Formula, Symmetry, Case, Theory, Remark, Calculated min. direct gap [eV], experiment
Sn₂HfS₆, C2/m, -, HSE06@PBE, -, 1.790, -
LiF (lithium fluoride), -, +0.8% [001] uniaxial strain, PBEsol, -, 9.090, "unstrained LiF (NaCl structure, Fm-3m): band gap = 13.6 eV"
WSSe, P6̄m2, -, PBE, -, 1.567, "WSSe (alloy, P63/mmc): optical gap = 1.77 eV (1 layer, micro-photoluminescence peak)"
ordered Cd₀.₅Hg₀.₅Te, P4̄m2, pressure: 4 GPa, PBE, -, 0.170, -
Sn3N4, I-43d, -, SCAN, -, 0.465, "Sn3N4 (Fd-3m): band gap = 1.6 eV (powder, soft X-ray absorption and emission spectroscopy)"
GeSi3, P3m1, -, GFN1-xTB (tight binding), -, 0.731, -
AlP (aluminum phosphide), P6₃mc, pressure: 10 GPa, PBE, -, 2.678, "AlP (zincblende, F-43m) at ambient pressure: smallest direct gap = 3.63 eV (at zone centre, extrapolated to 0 K)"
HfWO5, Pmn21, -1% uniaxial strain along [100], HSE06@PBE, -, 2.555, -
NaMgBi, P4/nmm, -, HSE06, -, 0.721, -
H₂CdGeO₄, Pm, "(001) biaxial strain, ε = +1%", HSE06@PBE, -, 3.106, -
AuBr (gold(I) bromide), P4₂/ncm, -, HSE06, -, 2.218, -
Mo₂WS₆, -, "atomically thin sheet, +1.6% in-plane biaxial strain", PBEsol, -, 1.634, -
WMo3S4Se4, Pm, -2% biaxial strain in the (001) plane, GFN1-xTB (tight binding), doubtful: it relaxed to a cell whose proportions differ from the given one's by over 8%, 1.127, -
ordered AlP₀.₃₇₅As₀.₆₂₅, P2, -, LAK, -, 2.183, -
ordered TlCl₀.₅I₀.₅, Amm2, -, HSE06@PBE, -, 2.096, -
Pb₂ZrTiO₆ (PZT 50/50), P4mm, "(001) biaxial strain, ε = -1.5%", LDA, -, 2.735, -